crystal; symmetry; system; functional; remark; result; experiment
marcasite-type OsP2; Pnnm; -; HSE06; -; calculated smallest valence-to-conduction band gap at the same k-point 1.920 eV; -
LiPt6Cd; P4/mmm; -; PBEsol; -; near-Fermi-level density of states (DOS, window half-width ≈ 0.4 eV) 0.719 states/eV per atom; -
InGaSb2; P3m1; (11-20) surface plane, 8.9 Å thin film; PBE+D3; doubtful: it includes the strain energy of another functional's geometry; surface energy 0.5 J/m²; -
Ga2CS; R3m; (11-20) surface plane, 5.3 Å thin film; GLLB-SC; -; calculated smallest valence-to-conduction band gap at the same k-point 1.917 eV; -
HfZrS3Te; Cm; two-dimensional structure, 1L; PBE+D3(BJ); -; "mean nearest-neighbour (NN) spacing 2.591 angstrom; thickness between the outermost atoms 3.352 angstrom; lattice parameter a 3.693 angstrom; b 6.388 angstrom"; -
2H-SiC; P63mc; Sb_Si, biaxial ε∥ = -0.75% on (0001), 25% Sb; LDA (VWN); doubtful; "total spin magnetic moment of the cell 0.000 Bohr magnetons; maximum local spin moment 0.000 Bohr magnetons"; -
Cd2GaTaP4; Pmm2; Ge_P (next to 2 Cd and 2 Ta), 1-in-16 replacement; PBE0; doubtful; total spin magnetic moment of the cell 1 Bohr magnetons; -
HfZrO4; C2/m; two-dimensional structure, 1L; PET-OMat-S+D3(BJ) (machine-learned potential); -; cleavage energy Ecl 0.4 J/m²; -
MgPbF4; P4/mmm; -; PBEsol; -; V/N 13 A^3/atom; -
Fe4HfMnO8; F-43m; -; MACE-MPA-0 (machine-learned potential); "not the ground state; doubtful: the cell and its end members may not have kept one structure"; excess enthalpy over a mechanical mixture of Fd-3m Fe2HfO4 and Fd-3m Fe2MnO4 31.26 meV per atom; -
BiSbTe3; R3m; sheet, 2 layers; LDA; -; E_vac − E_CBM 4.7 eV; -
rock-salt ScN; Fm-3m; -; PBE; -; bulk modulus K 199 GPa; bulk modulus = 221 GPa (powder, synchrotron XRD in a diamond anvil cell to 53.9 GPa)
MnVBi2; P-3m1; -; PET-OMat-S (machine-learned potential); -; V/N 23 A^3/atom; -
GeBiSbTe4; R3m; sheet, 1 layer; HSE06; doubtful; E_vac − E_CBM 4.8 eV; -
AlCu; C2/m; (1 0 0) surface plane, 12.9 Å thin film; LDA; -; work function φ 4.7 eV; -
InGaSeTe; R3m; two-dimensional structure, 4 monolayers; SCAN; doubtful; E_vac − E_CBM 5.2 eV; -
CuAl3; Pm-3m; (1 1 1) surface plane, 9.0 Å thin film; PBE; -; near-Fermi-level density of states (DOS, window half-width ≈ 0.2 eV) 0.380 states/eV per atom; -
FeCoNi2; Pmmm; (110) surface, 4.0 Å film; PBEsol; -; surface energy 2.4 J/m²; -
Ti4MoN5; C2/m; -; r²SCAN; -; near-Fermi-level density of states (DOS, window half-width ≈ 0.4 eV) 0.390 states/eV per atom; -
WC-type MoP; -; (11-20) surface plane, 6.4 Å thin film; PBEsol; -; surface energy 2.6 J/m²; -
MgZn2O3; C2; -; PBE; -; calculated smallest valence-to-conduction band gap at the same k-point 1.541 eV; MgZn2O3 (alloy, P63mc): band gap = 3.99 eV (film, optical transmission)
sinoite (Si2N2O); -; Ge_Si, 1-in-12 replacement; PBE; -; energy of substitution 2.8 eV; -
Sr3As4; Fdd2; (0 1 0) surface plane, 8.9 Å thin film; rev-vdW-DF2; -; E_vac − E_CBM 2.8 eV; -
Y2O3; R-3c; -; r²SCAN; -; "lattice parameter a 5.783 angstrom; lattice constant c 15.08 angstrom"; -
Sr2CuO3; Immm; (001) surface, 19.1 Å film; PBE; doubtful; near-Fermi-level density of states (DOS, window half-width ≈ 0.2 eV) 0.121 states/eV per atom; -
ZrTiS2Se2; P3m1; Cl substituting for Se (next to 3 Zr), under -3% of biaxial strain in the (0001) plane, 1 in 8; PBE+D3(BJ); -; "lattice parameter a 3.456 angstrom; lattice constant c 11.79 angstrom; average distance from the dopant site to its 3 nearest neighbors 2.606 angstrom; lattice volume change on a per-atom basis 0.167 %"; -
K2NaAlAsP; Ima2; -; PET-OMat-S (machine-learned potential); -; "VRH shear modulus G 15.13 GPa; Hill-averaged Young's modulus 36.90 GPa; frequency of the highest optical mode at Γ in the computed cell 363.7 cm-1; excess enthalpy over a mechanical mixture of Ibam K2NaAlAs2 and Ibam K2NaAlP2 0.717 meV per atom; ν_VRH 0.219; longitudinal sound velocity vl (polycrystalline) 4.185 km/s"; -
Sr3Hg2; P4/mbm; (1 0 0) surface plane, 9.1 Å thin film; PBE; -; surface energy 0.5 J/m²; -
PbI2; P63mc; two-dimensional structure, 3 monolayers; RPBE+D3; -; E_vac − E_CBM 3.4 eV; -
hcp Au; P63/mmc; (0001) surface plane, 12.2 Å thin film; PBE; -; near-Fermi-level density of states (DOS, window half-width ≈ 0.2 eV) 0.321 states/eV per atom; -
Cd3In; R-3m; (10-10) surface, 4.8 Å film; PBEsol; -; surface energy 0.7 J/m²; -
Hf2TiCN2; P-3m1; -; PBE; -; "lattice parameter a 3.185 angstrom; lattice constant c 7.725 angstrom; density 10.88 g/cm^3; mean nearest-neighbour (NN) spacing 2.233 angstrom; separation of the closest pair of atoms 2.195 angstrom"; -